Simulation summary

WC run on YScAlN3 [P3m1], +1.5% biaxial strain in the (0001) plane finished: theoretical smallest direct gap = 1.457 eV
GW (G0W0@PBE) run on cubic KBH4 [F-43m], -2% uniaxial strain along [110] finished: theoretical smallest direct gap = 9.584 eV
HSE06 hybrid DFT run on SiGe [P6̄m2, hexagonal], under an applied pressure of 1.5 GPa finished: theoretical smallest direct gap = 0.885 eV
GW (G0W0@PBEsol) run on GeC₇ [P4̄3m, cubic] finished: theoretical smallest direct gap = 3.564 eV
HSE06@PBE run on LaYAl₂O₆ [I4̄2m, tetragonal], under an applied pressure of 3 GPa finished: theoretical smallest direct gap = 5.467 eV
GGA-PBEsol run on Cd₂ZnS₃ [P3m1, trigonal] finished: theoretical smallest direct gap = 1.144 eV
GGA-PBE run on Ga₂AlN₃ [P6₃mc, hexagonal] finished: theoretical smallest direct gap = 2.528 eV [experimental value: Ga2AlN3 (alloy, P63mc): band gap = 4.09 eV (film, photoluminescence peak)]
PBE+D3(BJ) run on TiSn₂S₄Se₂ [P3m1, trigonal] (remark: doubtful: the gap is so narrow that the bands may be crossed or inverted) finished: theoretical smallest direct gap = 0.317 eV
HSE06@PBE run on GaAlSb2 [Cm], +4.5% shear strain between [100] and [010] finished: theoretical smallest direct gap = 0.948 eV
GGA-PBEsol run on Zn₅S₃Se₂ [R3m, rhombohedral] finished: theoretical smallest direct gap = 1.415 eV
GW (G0W0@PBE) run on MgZnO2 [P-6m2] finished: theoretical smallest direct gap = 3.755 eV [experimental value: MgZnO2 (alloy, P63mc): band gap = 4.5 eV (film)]
HSE06@PBE run on M'-yttrium orthotantalate [P2/c, monoclinic], biaxially strained by +1% in the (100) plane, cell otherwise fixed finished: theoretical smallest direct gap = 6.356 eV [experimental value: unstrained YTaO4 (C2/c): band gap = 5.0 eV (transmittance)]